DFT results

At the DFT-PBE level, fluorite-type CuAl2 (-0.5% (111) biaxial strain) shows a density of electronic states g(E) within roughly 0.2 eV on either side of the Fermi level of 0.284 states/eV per atom, a mean Fermi velocity ⟨v_F⟩ of 11.28 10⁵ m/s, a strain energy per atom of 0.511 meV/atom and a mean in-plane stress (negative in compression) of -1.004 GPa.
According to HSE06@PBE, LiAlH4 (space group I41/a) (-1% uniaxial strain along [001]) has a calculated E_gap of 4.85 eV.
According to DFT-PBEsol, In6P5As (space group Cm, monoclinic) has a hole effective mass m_h* harmonically averaged over directions of 0.088 m_0.
At the rev-vdW-DF2 level, MnPS3 (space group C2/m) (-3% uniaxial strain along [100]) shows a longest P–neighbour distance in the first coordination sphere of 2.214 Å and an average strain perpendicular to the loading direction of 0.656 %.
According to vdW-DF-cx, MoTaS4 (space group P-6m2, hexagonal) (+1.2% (0001) biaxial strain) has a density of electronic states g(E) within roughly 0.2 eV on either side of the Fermi level of 0.397 states/eV per atom.
According to DFT-PBEsol, Ti4C3 (space group R3m, rhombohedral) (-2% [0001] uniaxial strain) has a volume per atom of 11.2 Å^3/atom.
According to DFT-r2SCAN, TiBiO3 (space group R3m, rhombohedral) has a density of electronic states g(E) within roughly 0.2 eV on either side of the Fermi level of 0.650 states/eV per atom.
At the DFT-PBE level, Ru2CaBaO6 (space group Amm2, orthorhombic) shows a density ρ of 6.253 g/cm^3, a mean distance to the closest neighbouring atom of 2.105 Å, a lattice parameter a of 7.939 Å, a lattice constant b of 5.622 Å, a length of lattice vector c of 5.658 Å and a ⟨d⟩ from the Ru site to its 6 NNs of 1.994 Å.
At the Tersoff (force field) level, zinc-blende SiGe (+2.4% (110) biaxial strain) (remark: without LO-TO splitting) shows a highest optical phonon frequency at Γ of 437 cm-1. In the lab, Si0.5Ge0.5 (diamond-type random alloy, Fd-3m) shows a highest zone-centre phonon of 490 cm⁻¹ (film, 300 K, Raman scattering).
At the DFT-PBEsol level, Al3P2As (space group Cc) (remark: doubtful) shows a conduction-band effective mass of 0.32 m_0.
At the PET-OMat-S (machine-learned potential) level, CoIr2Ru3 (space group P-3m1, trigonal) (uniaxial [0001] strain of +1.5%, laterally clamped) shows a strain energy per atom of 5.166 meV/atom and a uniaxial normal stress (compression negative) of 7.898 GPa.
According to DFT-PBE, Li7AgO4 (space group R-3m, rhombohedral) has an E_f of -1.42 eV per atom.
At the PET-MAD-S 1.6 (machine-learned potential) level, GaAl3O6 (space group R-3, rhombohedral) shows a volume per atom of 8.8 Å^3/atom.
At the DFT-PBE level, ZrLi2TeO6 (space group R3, rhombohedral) (-1.6% (0001) biaxial strain) shows an out-of-plane strain ε_⊥ for the (0001) orientation of 1.156 %.
According to DFT-PBEsol, Sn (space group Imma, orthorhombic) has a longest Sn–neighbour distance in the first coordination sphere of 3.498 Å.
At the DFT-PBE level, InH2F (space group P4/mmm, tetragonal) shows a density of electronic states g(E) within roughly 0.2 eV on either side of the Fermi level of 0.070 states/eV per atom, an isotropic shear modulus μ (Hill approximation) of 26.50 GPa, a Hill-averaged Young's modulus of 68.23 GPa, an elastic modulus C11 of 110.9 GPa, an elastic modulus C12 of 12.83 GPa and an elastic modulus C13 of 9.43 GPa.